Sc3GaN4 [P4/mmm] by PBE -> shear modulus (VRH average) 139.8 GPa, Hill-averaged Young's modulus 338.6 GPa, elastic stiffness constant C11 398.0 GPa, elastic stiffness constant C12 61.71 GPa, elastic stiffness constant C13 123.4 GPa
monoclinic Ga₂Al₂NP₃ [Pm, No. 6] by PBE -> lattice parameter along the a axis 6.430 angstrom, lattice constant b 3.744 angstrom, c-axis length 6.452 angstrom, volumetric mass density 3.400 g/cm3, avg. NN distance rNN 2.169 angstrom, β (conventional cell) 109.2 °
rhombohedral In₃Al₂As₃Bi₂ [R3m, No. 160] by PET-OMat-S (machine-learned potential) -> heat of formation -0.10 eV per atom
NaCl-type RbCl by PBE -> volumetric mass density 2.675 g/cm3, avg. NN distance rNN 3.348 angstrom, lattice parameter along the a axis 6.696 angstrom, mean bond length between the Rb site and its 6 nearest neighbours 3.348 angstrom [experiment: density = 2.76 g/cm³ (NaCl type), a = 6.581 Å (NaCl structure, 300 K)]
2H-GaSb, under biaxial strain of -2% in the (101̄0) plane by PBEsol -> lowest optical-branch frequency at the BZ center (negative for an imaginary mode) 31.00 cm^-1
orthorhombic FeCo₂Ni₄Au [Pmm2, No. 25] by MACE-MPA-0 (machine-learned potential) -> lowest optical-branch frequency at the BZ center (negative for an imaginary mode) 101.6 cm^-1
Li8Se3O [Pm-3m], on the lattice of Li8S3O by RPBE -> conduction-band effective mass 0.44 m₀
hexagonal V₂SeS [P6̄m2, No. 187] by PBEsol (remark: without LO-TO splitting) -> maximum zone-center phonon frequency (no LO-TO splitting) 355 cm^-1
CdPb3O4 [P4mm] by PBE+D3(BJ) -> conduction-band effective mass 0.50 m₀
rhombohedral Pd₃Au₃Al₂ [R3̄m, No. 166] by MACE-MPA-0 (machine-learned potential) -> heat of formation -0.45 eV per atom
orthorhombic Li₂Si₂O₅ [Ccc2, No. 37] by r2SCAN (remark: doubtful: it includes the strain energy of another functional's geometry) -> heat of formation -2.87 eV per atom [experiment: formation enthalpy = -2560 kJ/mol (powder, 298.15 K, hydrofluoric acid solution calorimetry)]
orthorhombic MnCoF₄ [Cmm2, No. 35] by PBE -> lattice parameter along the a axis 6.831 angstrom, lattice constant b 6.836 angstrom, c-axis length 3.275 angstrom, volumetric mass density 4.123 g/cm3, avg. NN distance rNN 2.063 angstrom, d_min(Mn–first shell) 2.118 angstrom
rhombohedral LaNi₃B₄O₁₂ [R32, No. 155] by revTPSS -> magnetic moment 0.15 μB per atom
rhombohedral ZrRuN₂ [R3̄m, No. 166] by PBE -> heat of formation -0.72 eV per atom
orthorhombic Al₄PAs₃ [Amm2, No. 38] by GFN1-xTB (tight binding) -> volume per atom 21.5 A^3/atom
tetragonal Tl₂ClBr [P4/mmm, No. 123] by PBEsol -> B0 22 GPa
hexagonal Zr₅SiSn₃ [P6₃/mcm, No. 193], lattice fixed to that of Zr₅CuSn₃ by r2SCAN -> avg. NN distance rNN 2.841 angstrom, mean bond length between the Si site and its 8 nearest neighbours 2.739 angstrom
rhombohedral AgYS₂ [R3̄m, No. 166] by RPBE -> computed minimum direct band gap 2.435 eV
trigonal PtS₂ [P3̄m1, No. 164], under biaxial strain of +1% in the (0001) plane by LDA -> lowest optical-branch frequency at the BZ center (negative for an imaginary mode) 290.5 cm^-1
ZrTiO4 [P2/c], -2.4% biaxial strain in the (001) plane by PBEsol -> volume per atom 12.6 A^3/atom
rhombohedral BaTiO₃, uniaxially strained by -1.2% along [11̄00] by PBE -> average strain perpendicular to the loading direction 0.492 %
orthorhombic Nb₃VO₈ [Cmmm, No. 65] by revTPSS -> magnetic moment 0.28 μB per atom
orthorhombic CdZn₂O₃ [Imm2, No. 44], under biaxial strain of +0.75% in the (100) plane by PBE+D4 -> strain energy 0.811 meV per atom, mean in-plane stress (negative in compression) 1.361 GPa
monoclinic Hf₃NbN₄ [C2/m, No. 12], C2/m ordering, 46% unlike pairs by PET-MAD-S 1.6 (machine-learned potential) -> heat of formation -1.75 eV per atom
TiSi2O6 [C222], at 6 GPa by MACE-MPA-0 (machine-learned potential) -> lowest optical-branch frequency at the BZ center (negative for an imaginary mode) -121.7 cm^-1
rhombohedral ScCu₃Se₃ [R3̄, No. 148] by LDA -> harmonic mean of the directional hole effective masses 0.261 m₀
monoclinic RuCo₄Si₁₀ [C2/m, No. 12] by PET-OMat-S (machine-learned potential) -> B0 157 GPa
monoclinic Ta₂NbMoC₄ [C2/m, No. 12], under biaxial strain of -0.75% in the (100) plane by MACE-MPA-0 (machine-learned potential) -> volume per atom 11.0 A^3/atom
C15 MgZn2 [Fd-3m] by rev-vdW-DF2 -> electronic DOS in a window of about ±0.2 eV centered on the Fermi energy 0.243 states/eV per atom
hexagonal PtGe [P6₃/mmc, No. 194] by PBE -> volumetric mass density 12.60 g/cm3, avg. NN distance rNN 2.617 angstrom, lattice parameter along the a axis 3.878 angstrom, c-axis length 5.418 angstrom, shortest Pt nearest-neighbor distance 2.617 angstrom
hexagonal Ni₂Si by PBE -> heat of formation -0.50 eV per atom [experiment: Ni2Si (Pnma): formation enthalpy = -141 kJ/mol (thermochemical value of Oelsen and Samson-Himmelstjerna)]
monoclinic Zn₃STe₂ [Cm, No. 8], under biaxial strain of -1.5% in the (010) plane by PBE -> volume per atom 25.5 A^3/atom